First-principles data

crystal  space group  functional  result  experiment
SrZnSn  P6_3/mmc  r²SCAN  formation enthalpy -0.62 eV per atom  -
Sc2In2BN5  R3m  HSE  average volume per atom 10.6 A^3/atom  -
Li4Hf2ZnIn5  I4/mmm  HISS  DOS near E_F (about ±0.4 eV) 0.292 states/eV per atom; alloy formation enthalpy from the P4/mmm parent compounds Li2HfZn3 and Li2HfIn3 -0.483 meV atom⁻¹  -
TaSi2  P4/nmm  mBEEF  average volume per atom 15.0 A^3/atom  TaSi2 (P6422): volume 14.47 Å³/atom (diffraction)